We ran r²SCAN on Ga2Ti4GeC in #187 (superlattice with a 2 + 2 repeat) and found that its average volume per atom is 15.1 Å³/atom.

We ran PET-OMat-S (machine-learned potential) on PtCaSi in #129 and found that its average volume per atom is 20.6 Å³/atom.

When Cs2BiSbS4 in R3m (1 + 1 superlattice) is calculated with HSE06, the average volume per atom is 29.9 Å³/atom.

We ran r²SCAN+D3(BJ) on rock-salt gallium telluride in #225 and found that its average volume per atom is 24.4 Å³/atom. As measured, GaTe (C2/m) has a volume of 29.94 Å³/atom (diffraction).

We ran vdW-DF-C09 on zinc-blende Si0.5Ge0.5 and found that its average volume per atom is 21.9 Å³/atom.

We ran PBEsol on In4SbAs2P in #6 (superlattice with a 2 + 2 repeat) and found that its average volume per atom is 29.0 Å³/atom.

We ran PET-OMat-S (machine-learned potential) on CdZnCa2P2 in #10 (superlattice with a 2 + 2 repeat) and found that its average volume per atom is 23.2 Å³/atom.

When indium vanadate in #88 is calculated with r²SCAN, the average volume per atom is 11.0 Å³/atom. When InVO4 (Cmcm) is measured, the volume is 13.53 Å³/atom (diffraction).

We ran rev-vdW-DF2 on VNbSe4 in #160 (superlattice with a 1 + 1 repeat) and found that its average volume per atom is 20.5 Å³/atom.

We ran HSE06 on Cu2V5Ta5 in #47 (superlattice with a 1 + 1 repeat) and found that its average volume per atom is 15.2 Å³/atom.

We ran HSE06 on ordered Pd3Se0.5S0.5 in #12 (superlattice with a 2 + 2 repeat) and found that its average volume per atom is 16.1 Å³/atom.

We ran HSE06 on CoCr2 in #227 and found that its average volume per atom is 11.0 Å³/atom.

When ZnIr2YLa in #59 (superlattice with a 2 + 2 repeat) is calculated with SevenNet-0 (machine-learned potential), the average volume per atom is 21.5 Å³/atom.

When K2Au4AsP in I-4 (1 + 1 superlattice) is calculated with r²SCAN, the average volume per atom is 31.3 Å³/atom.

When SnNiLaSi in #63 is calculated with r²SCAN, the average volume per atom is 20.8 Å³/atom.

When NiCu in #187 (superlattice with a 3 + 3 repeat) is calculated with EAM (force field), the average volume per atom is 11.5 Å³/atom.